First-principles data

* VCr2Ta3C6 (space group P3): revPBE formation energy 0.0 eV/atom
* defect chalcopyrite CdIn2Se4 (space group I-4): PBE formation energy -0.6 eV/atom
* orthorhombic Cd3ZnTeSe3 (space group Amm2, #38): AM05 formation energy -0.5 eV/atom
* monoclinic HfTi3Si3Ge (space group Pm, #6): PBE formation energy -0.7 eV/atom
* Pb3HfZrTiO9 (space group P3m1): r2SCAN (remark: doubtful: it includes the strain energy of another functional's geometry) formation energy -2.7 eV/atom
* orthorhombic Zr2Pt2SiGe3 (space group Pmm2, #25): PBE (remark: doubtful: it includes the strain energy of another functional's geometry) formation energy -0.6 eV/atom
* tetragonal CdAlGaS4 (space group I-4, #82): PBEsol formation energy -0.8 eV/atom
* Janus PtSSe (space group P3m1, #156): PBE+D3(BJ) formation energy -0.4 eV/atom
* orthorhombic Hf2Zr2CN3 (space group Cmmm, #65): r2SCAN formation energy -1.8 eV/atom
* orthorhombic ZrTiN (space group Cmmm, #65): PBE formation energy -1.3 eV/atom
* monoclinic CsAlS2 (space group C2/c, #15): PBEsol formation energy -1.4 eV/atom
* monoclinic BiSbTe3 (space group C2/m, #12): rev-vdW-DF2 (remark: doubtful: it includes the strain energy of another functional's geometry) formation energy -0.2 eV/atom
* TiW3Cu4 (space group I4mm): PET-MAD-S 1.6 (machine-learned potential) formation energy 0.2 eV/atom
* monoclinic yttrium tantalate (YTaO4) (space group P21, #4): PBE (remark: doubtful: it includes the strain energy of another functional's geometry) formation energy -3.2 eV/atom [experiment: YTaO4 (M' monoclinic, P2/c): formation enthalpy -2067 kJ/mol, or -3.571 eV/atom (powder, 298 K, oxide melt solution calorimetry with literature oxide enthalpies)]
* orthorhombic ScTaRu2Si2 (space group Pmn21, #31): PET-OMat-S (machine-learned potential) formation energy -0.8 eV/atom
* hexagonal ZrCo6Si2Ge4 (space group P-6m2, #187): PET-OMat-S (machine-learned potential) formation energy -0.4 eV/atom